HfVW (Imma) by r2SCAN => shear elastic modulus 55 GPa, modulus of elasticity 150 GPa
RbLiS (P4/nmm) by r2SCAN => shear elastic modulus 16 GPa, modulus of elasticity 41 GPa
TlCr3O8 (C2/m, monoclinic) by r²SCAN+U => shear elastic modulus 20 GPa, modulus of elasticity 51 GPa
CaBeSi2Sb4 (I-4, tetragonal) by r2SCAN => shear elastic modulus 7 GPa, modulus of elasticity 21 GPa
Fe5Sn7 (I4mm, tetragonal) by r2SCAN => shear elastic modulus 39 GPa, modulus of elasticity 98 GPa
Mg4Mo2O9 (C2/c, monoclinic) by r²SCAN+U => shear elastic modulus 72 GPa, modulus of elasticity 188 GPa
BaTaO3 (Pm-3m, cubic) by r2SCAN => shear elastic modulus 101 GPa, modulus of elasticity 258 GPa
CaYAlO4 (Aem2, orthorhombic) by r2SCAN => shear elastic modulus 104 GPa, modulus of elasticity 259 GPa
Cu2ZnSiS4 (Pc, monoclinic) by r2SCAN => shear elastic modulus 39 GPa, modulus of elasticity 101 GPa
BaLu2Te4 (Pnma) by r2SCAN => shear elastic modulus 25 GPa, modulus of elasticity 62.2 GPa
Sc2Os3Ir (P63/mmc, hexagonal) by r2SCAN => shear elastic modulus 78 GPa, modulus of elasticity 211 GPa
Rb2AgVSe4 (Fddd, orthorhombic) by r²SCAN+rVV10 => shear elastic modulus 8 GPa, modulus of elasticity 22 GPa
VAs2 (C2/m) by r2SCAN => shear elastic modulus 102 GPa, modulus of elasticity 242 GPa
Y5AsSe4 (Immm, orthorhombic) by r2SCAN => shear elastic modulus 42 GPa, modulus of elasticity 107 GPa
La2GdO3 (Immm, orthorhombic) by r2SCAN => shear elastic modulus 71 GPa, modulus of elasticity 181 GPa
RbSc5S8 (C2/m, monoclinic) by r2SCAN => shear elastic modulus 29 GPa, modulus of elasticity 74 GPa
SrRhCd (P21/c, monoclinic) by r2SCAN => shear elastic modulus 23.2 GPa, modulus of elasticity 62 GPa
Ti2Si (I4/mcm, tetragonal) by r2SCAN => shear elastic modulus 109 GPa, modulus of elasticity 263 GPa
LiSCN (Pnma) by r²SCAN+rVV10 => shear elastic modulus 15 GPa, modulus of elasticity 38 GPa
Ti3NbC4 (Cmmm, orthorhombic) by r2SCAN => shear elastic modulus 208 GPa, modulus of elasticity 499 GPa [expt.: Ti0.75Nb0.25C (alloy, Fm-3m): Young's modulus = 497 GPa (nanoindentation)]
Ba2NBr (R-3m, rhombohedral) by r2SCAN => shear elastic modulus 19 GPa, modulus of elasticity 49 GPa
Fe2Co3 (I4/mmm, tetragonal) by r2SCAN => shear elastic modulus 121 GPa, modulus of elasticity 303 GPa
Cu2AlS3 (Cc, monoclinic) by r2SCAN => shear elastic modulus 30 GPa, modulus of elasticity 80 GPa
Fe3Ni4Al (I4/mmm, tetragonal) by r2SCAN => shear elastic modulus 85 GPa, modulus of elasticity 220 GPa
Ti2SnN (P63/mmc, hexagonal) by r2SCAN => shear elastic modulus 80 GPa, modulus of elasticity 202 GPa
SmCuO2 (R-3m, rhombohedral) by r2SCAN => shear elastic modulus 31 GPa, modulus of elasticity 87 GPa
Ti2V2Co (I4/mmm, tetragonal) by r2SCAN => shear elastic modulus 63 GPa, modulus of elasticity 168 GPa
NiBe4Zn (F-43m) by r2SCAN => shear elastic modulus 143 GPa, modulus of elasticity 324 GPa
CaPtSi3 (I4mm, tetragonal) by r2SCAN => shear elastic modulus 48.8 GPa, modulus of elasticity 128 GPa
SnGe3Te4 (Pm-3m) by r²SCAN+rVV10 => shear elastic modulus 41.4 GPa, modulus of elasticity 98 GPa [expt.: SnGe3Te4 (alloy, R3m): shear modulus = 16.5 GPa (resonant ultrasound spectroscopy at room temperature), Young's modulus = 42.9 GPa (resonant ultrasound spectroscopy at room temperature)]
Ti2B3 (Cmcm, orthorhombic) by r2SCAN => shear elastic modulus 236 GPa, modulus of elasticity 534 GPa
ordered Sc3.5In1.5N (I4/mmm, tetragonal) by r2SCAN => shear elastic modulus 49 GPa, modulus of elasticity 126 GPa